trigonal CdZn2S3 in P3m1; AM05; calculated direct gap Eg,dir: 1.633 eV
CdZnS2 in P-4m2, +2.4% biaxial strain in the (001) plane; RPBE; average volume per atom: 24.2 A^3/atom
normal spinel MgAl2O4; HSE06@PBE; calculated band gap Eg: 7.06 eV
rhombohedral BaHgO2 in R-3m; vdW-DF-C09; average volume per atom: 22.7 A^3/atom [experiment: BaHgO2 (P6322): volume = 20.59 Å³/atom (diffraction)]
Ti2VCN2 in I4mm; r2SCAN+SOC (remark: doubtful: it includes the strain energy of another functional's geometry); formation energy: -1.42 eV/atom
rhombohedral NaO3Br in R3m; PBEsol; average volume per atom: 15.5 A^3/atom [experiment: NaO3Br (P213): volume = 15.09 Å³/atom (diffraction)]
trigonal Hf2NbCN2 in P-3m1; r2SCAN; bulk modulus B: 281 GPa
tetragonal Mg2ZnO3 in I4/mmm; PBE+D3(BJ); CBM effective mass: 0.29 m_0